Computed values

Within PBE+U, Li4Mn5Ni3O16 (space group Cm) is found to have a largest local spin magnetic moment μ_spin of 3.340 μB.

trigonal Mn2PCl (space group P3m1) was studied in HSE03, where its largest local spin magnetic moment μ_spin equals 3.998 μB.

tetragonal calcium iron palladium antimonide (Ca2FePd2Sb4) (space group I4/mmm) was studied in DFT-PBE, where its largest local spin magnetic moment μ_spin equals 2.170 μB.

hexagonal rubidium vanadium bromide (RbVBr3) (space group P63/mmc) was studied in LDA (VWN), where its largest local spin magnetic moment μ_spin equals 2.558 μB. In the lab, it shows an ordered moment of 1.5 μB (hexagonal, for V, extrapolated to 0 K).

Within DFT-PBE, rhombohedral VO (vanadium monoxide) (space group R-3m) (uniaxial strain ε = -1% along [0001]) is found to have a largest local spin magnetic moment μ_spin of 1.869 μB, an E_strained − E_unstrained of 0.703 meV atom⁻¹ and a uniaxial normal stress (compression negative) of -2.034 GPa.

Within PBE+U, K2BaV4O12 (space group I-4) is found to have a largest local spin magnetic moment μ_spin of 0.000 μB.

trigonal cadmium manganese selenide (CdMnSe2) (space group P3m1) was studied in r²SCAN+rVV10, where its largest local spin magnetic moment μ_spin equals 4.456 μB.

Within vdW-DF-cx, rhombohedral lanthanum scandium ruthenium oxide (LaSc2RuO6) (space group R3) is found to have a largest local spin magnetic moment μ_spin of 0.761 μB.

monoclinic MnTeO3F (space group P21/c) was studied in DFT-r2SCAN, where its largest local spin magnetic moment μ_spin equals 3.760 μB.

Within DFT-PBEsol, tetragonal MgFe2O4 (magnesium ferrite) (space group I41/amd) (+0.8% isotropic strain within the (100) plane) is found to have a largest local spin magnetic moment μ_spin of 3.692 μB, an E_strained − E_unstrained of 0.972 meV atom⁻¹ and an average in-plane stress (tensile positive) of 2.046 GPa. Experiment gives MgFe2O4 (spinel, Fd-3m) an ordered moment of 3.89 μB (for Fe, Fe3+ on tetrahedral A site, 14 mol% Mg on A sites, neutron diffraction).

Co3Sn2S2 (space group R-3m) was studied in DFT-PBEsol, where its largest local spin magnetic moment μ_spin equals 0.347 μB. Experiment gives Co3Sn2S2 (R-3m) an ordered moment of 0.28 μB (rhombohedral shandite, single crystal, for Co, 8 K, elastic neutron scattering).

MnNiCl4 (space group Cmmm) was studied in DFT-PBE, where its largest local spin magnetic moment μ_spin equals 4.182 μB.

hexagonal calcium iron phosphide (CaFeP) (space group P-6m2) was studied in DFT-PBE, where its largest local spin magnetic moment μ_spin equals 1.750 μB.

stranskiite (CuZn2As2O8) (+0.75% isotropic strain within the (010) plane) was studied in DFT-PBEsol, where its largest local spin magnetic moment μ_spin equals 0.595 μB, its E_strained − E_unstrained equals 0.467 meV atom⁻¹ and its average in-plane stress (tensile positive) equals 0.969 GPa.

tetragonal magnesium nickel oxide (MgNi2O4) (space group I41/amd) was studied in PBE+U, where its largest local spin magnetic moment μ_spin equals 1.170 μB.

rhombohedral nickel zinc manganese oxide (Ni3ZnMn4O12) (space group R-3) was studied in PBE+U, where its largest local spin magnetic moment μ_spin equals 3.180 μB.

monoclinic MnSiO3 (manganese metasilicate) (space group C2/c) was studied in DFT-r2SCAN, where its largest local spin magnetic moment μ_spin equals 4.570 μB.

monoclinic Ca2FeB2O6 (space group P21/c) was studied in PBE+U, where its largest local spin magnetic moment μ_spin equals 3.740 μB.

rhombohedral BaSrLaRuO6 (space group R3) (-3% isotropic strain within the (0001) plane) was studied in AM05, where its largest local spin magnetic moment μ_spin equals 1.870 μB.

Within DFT-PBE, hexagonal strontium manganese phosphide (SrMn9P5) (space group P63/mmc) is found to have a largest local spin magnetic moment μ_spin of 1.580 μB.

orthorhombic LiNiSbO4 (space group Imma) was studied in DFT-r2SCAN, where its largest local spin magnetic moment μ_spin equals 1.660 μB.

Within DFT (LDA), trigonal intermetallic Fe3CoPtNi (space group P3m1) (-1.5% isotropic strain within the (0001) plane) is found to have a largest local spin magnetic moment μ_spin of 2.335 μB and an E_strained − E_unstrained of 6.990 meV atom⁻¹.

pyrophanite (manganese(II) titanate) (space group R-3) (-3% isotropic strain within the (0001) plane) was studied in AM05, where its largest local spin magnetic moment μ_spin equals 4.157 μB. Experimentally, unstrained MnTiO3 (R-3) has an ordered moment of 4.6 μB (for Mn, neutron diffraction).

Within PBE+U, Eu6Os7Ga16 (space group Fm-3m) is found to have a largest local spin magnetic moment μ_spin of 6.720 μB.

Within SCAN, orthorhombic tin rhenium oxide (SnReO5) (space group Amm2) is found to have a largest local spin magnetic moment μ_spin of 0.000 μB.

Within PBE+U, monoclinic sodium iron oxide (Na3FeO3) (space group P21/c) is found to have a largest local spin magnetic moment μ_spin of 4.130 μB.

Within LAK, monoclinic calcium hafnium ruthenium oxide (Ca2HfRuO6) (space group C2/m) is found to have a largest local spin magnetic moment μ_spin of 1.510 μB.

Within DFT-r2SCAN, rhombohedral lanthanum vanadium oxide (LaV5O12) (space group R-3m) is found to have a largest local spin magnetic moment μ_spin of 1.030 μB.

Within PBE+U, CuNiCrF6 (space group P321) is found to have a largest local spin magnetic moment μ_spin of 3.130 μB.

Ag4NiF7 (space group F-43m) was studied in PBE+U, where its largest local spin magnetic moment μ_spin equals 1.780 μB.

Within PBE+U, MnReO5 (space group Pnma) is found to have a largest local spin magnetic moment μ_spin of 3.960 μB.

La2InFeO6 (space group R-3) was studied in DFT-PBEsol, where its largest local spin magnetic moment μ_spin equals 3.957 μB.